Calculated properties

Within PBE+D3(BJ), InGa3Se4 in P3m1, No. 156 is found to have a calculated energy gap of 0.56 eV. Within PBE, AuCuGe2 in P-3m1, No. 164 ((10-10) plane strained biaxially by +2%) is found to have a calculated energy gap of 0.00 eV. Within HSEsol, cubic ScPb2TaO6 in Fm-3m, No. 225 is found to have a calculated energy gap of 3.55 eV. Within HSE06@PBE, Sr2HfZrN4 in C2/m, No. 12 (under uniaxial strain of +1.5% in the [100] direction) is found to have a calculated energy gap of 1.23 eV. Experiment gives WMoS2Se2 (alloy, P63/mmc) an optical gap of 1.74 eV (nanostructure, UV-Vis absorbance). Within GW (G0W0 from PBE), WMoS2Se2 in P-6m2 (+1% biaxial strain in the (0001) plane, other dimensions held) is found to have a calculated energy gap of 0.91 eV. Within r2SCAN, MgAg in Pm-3m, No. 221 (cell parameters taken from YAg) is found to have a calculated energy gap of 0.00 eV. Experimentally, unstrained SiO2 (phase not stated) has a band gap of 9.0 eV (indirect). orthorhombic tridymite (SiO2) in C2221, No. 20 (under uniaxial strain of +0.8% in the [100] direction) was studied in HSE06, where its calculated energy gap equals 7.30 eV. Experimentally, unstrained LuAu (CsCl type, Pm-3m) has a band gap of 0 eV (a metal, no gap). Within SCAN, B2 LuAu (-3% biaxial (111) strain at constant perpendicular cell length) is found to have a calculated energy gap of 0.00 eV. SrCaCd4Sb4 in P-3m1 (+1% biaxial strain in the (0001) plane, other dimensions held) was studied in WC, where its calculated energy gap equals 0.00 eV. AlYO3 in P3m1, No. 156 was studied in PBE0, where its calculated energy gap equals 5.51 eV. Cd4TeSe3 in P-43m, No. 215 was studied in HSE06, where its calculated energy gap equals 1.45 eV. In experiments on unstrained ZnO (P63mc), the band gap is 3.35 eV (300 K). ZnO in Fm-3m, No. 225 (cell parameters taken from NiO) was studied in r2SCAN, where its calculated energy gap equals 1.83 eV. Ge4S2SeTe in Pm was studied in HSE06@PBE, where its calculated energy gap equals 0.82 eV. Within GFN1-xTB (tight binding), GeSi3 in P3m1, No. 156 is found to have a calculated energy gap of 0.40 eV. SnGeSe2 in Cmc21, No. 36 was studied in rev-vdW-DF2, where its calculated energy gap equals 0.26 eV. Within LDA, Ba2Hf2N3F3 in P4mm, No. 99 is found to have a calculated energy gap of 0.00 eV. In the lab, unstrained KNiF3 (cubic perovskite, Pm-3m) shows a band gap of 6.2 eV (approximate value). cubic perovskite KNiF3 (+1.6% biaxial (001) strain at constant perpendicular cell length) was studied in PBEsol (remark: doubtful), where its calculated energy gap equals 0.00 eV. Ni2NBr in P-4m2, No. 115 was studied in PBE, where its calculated energy gap equals 0.00 eV. Within r2SCAN+D3(BJ)-ATM, SnTiNb2S8 in P3m1 is found to have a calculated energy gap of 0.00 eV. Cu2FCl in P4/mmm, No. 123 was studied in PBEsol, where its calculated energy gap equals 0.00 eV. Within PBE0@PBE, CdZnNb2S7 in C2, No. 5 ((001) plane strained biaxially by -0.75%) is found to have a calculated energy gap of 2.28 eV. A sheet of InTe (cell parameters taken from InSe) was studied in RPBE, where its calculated energy gap equals 1.50 eV. Within r2SCAN, MgCdSe2 in R3m, No. 160 ((10-10) plane strained biaxially by +0.5%) is found to have a calculated energy gap of 1.82 eV. cubic perovskite CsCdF3 was studied in r2SCAN, where its calculated energy gap equals 4.08 eV. Within optB88-vdW, NaYAsBr in P4/mmm, No. 123 (-3% biaxial (001) strain at constant perpendicular cell length) is found to have a calculated energy gap of 0.00 eV. Within HSE06@PBE, LiBeP in P4/nmm, No. 129 is found to have a calculated energy gap of 1.85 eV. In the lab, unstrained AlP (F-43m) shows a band gap of 2.42 eV (298 K). Within PBEsol, 2H-AlP (under uniaxial strain of -1% in the [1-100] direction) is found to have a calculated energy gap of 1.69 eV. Within PBE, Ru3CoNi8 in Pmmm, No. 47 is found to have a calculated energy gap of 0.00 eV. In2GaPAs2 in P3m1, No. 156 (under uniaxial strain of +2% in the [0001] direction) was studied in WC, where its calculated energy gap equals 0.00 eV. LuAg2In in Fm-3m, No. 225 was studied in PBE+SOC, where its calculated energy gap equals 0.00 eV. SrAl2TiO6 in P4/mmm, No. 123 was studied in PBE, where its calculated energy gap equals 0.41 eV. Within HSE06@PBE, Li2SrMgP2O8 in P-3, No. 147 is found to have a calculated energy gap of 7.53 eV.